Crystal & Symmetry & System & Functional & Result & experimental value \\
\hline
Y2CrMnO6 & P-6m2 & +2.4% biaxial strain in the (10-10) plane & GGA-PBE & unit-cell edge length c 11.95 angstrom; D$_{calc}$ 4.871 g/cm3; average distance from each atom to its closest neighbor 2.020 angstrom; d$_{min}$(Y–first shell) 2.269 angstrom; distance from yttrium to the furthest atom in its first coordination sphere 2.310 angstrom; lattice strain perpendicular to the (10$\bar{1}$0) planes -2.505 % & - \\
Ni$_2$ErSi$_2$ & I4/mmm, No. 139 & -1.5% biaxial strain parallel to (100) & GGA-PBEsol & unit-cell edge length c 9.381 angstrom; D$_{calc}$ 7.956 g/cm3; average distance from each atom to its closest neighbor 2.401 angstrom; d$_{min}$(Ni–first shell) 2.251 angstrom; distance from nickel to the furthest atom in its first coordination sphere 2.278 angstrom; lattice strain perpendicular to the (100) planes 1.261 % & unstrained Ni2ErSi2 (I4/mmm): a = 3.943, c = 9.543 Å (295 K, diffraction) \\
Nb$_3$Hf$_5$C$_8$ & P4/mmm, No. 123 & -1.5% biaxial strain parallel to (100) & GGA-PBEsol & unit-cell edge length c 17.91 angstrom; D$_{calc}$ 11.45 g/cm3; average distance from each atom to its closest neighbor 2.222 angstrom; d$_{min}$(Nb–first shell) 2.179 angstrom; distance from niobium to the furthest atom in its first coordination sphere 2.266 angstrom; lattice strain perpendicular to the (100) planes 0.861 % & - \\
Zn$_2$Hg$_3$Se$_2$Te$_3$ & R3m, No. 160 & -2.4% [11$\bar{2}$0] uniaxial strain & GGA-PBE & unit-cell edge length c 55.06 angstrom; D$_{calc}$ 6.803 g/cm3; average distance from each atom to its closest neighbor 2.662 angstrom; d$_{min}$(Se–first shell) 2.483 angstrom; distance from selenium to the furthest atom in its first coordination sphere 2.726 angstrom; average Poisson strain 0.778 % & - \\